SrAgSeF (P4/nmm): theory against experiment

### Lattice constant c
| source | value | notes |
|---|---|---|
| PBE | 9.366 Å | calculated |
| measured | 9.255 Å | - |

### Lattice constant a
| source | value | notes |
|---|---|---|
| PBE | 4.202 Å | calculated |
| measured | 4.165 Å | - |